1. cubic Ba2 Co1 Mo1 O6 [#225]: GGA-PBE mass density 6.509 g/cm3, average nearest-neighbor distance ⟨dNN⟩ 2.150 Å, cell parameter a 8.125 Å, mean distance between the cobalt site and the 6 closest atoms 2.114 Å [expt.: a = 8.086 Å (diffraction)]
2. MoTe4Br, sheet: GGA-PBEsol electron affinity (EA) 4.11 eV
3. orthorhombic K1 O6 Sc1 Zr2 [#38], P = 16 GPa: GGA-PBEsol cell parameter a 8.026 Å, b-axis length 5.541 Å, lattice parameter c 5.676 Å, mass density 4.769 g/cm3, average nearest-neighbor distance ⟨dNN⟩ 2.048 Å, minimum distance from K to its nearest neighbors 2.755 Å
4. orthorhombic Cl3 La2 N1 [#72], +1% (001) biaxial strain, out-of-plane dimension fixed: GGA-PBE strain energy per atom 1.510 meV per atom, ⟨σ∥⟩ (tension positive) 0.934 GPa